DFT results

Within DD-r2SCANH with spin-orbit coupling, BiLi7S2 in C2/m is found to have a DD-r²SCANH E_g(min. direct) − E_g(fundamental) of 0.12 eV.
Al7N12Zr18 in Pmma was studied in PBEsol, where its average volume per atom equals 14 Å³ per atom.
Within HSE06, chalcopyrite-type P2SiZn is found to have a magnetic moment per atom of 0.0 μB per atom.
When HfO2 (P21/c) is measured, the shear modulus is 109.2 GPa (powder, sonic resonance at room temperature). When HfO2 (monoclinic, P21/c) is measured, the Young's modulus is 240 GPa (298 K). Within r2SCAN, cubic HfO2 is found to have an elastic shear modulus of 123 GPa and a Young's modulus (Y) of 321 GPa.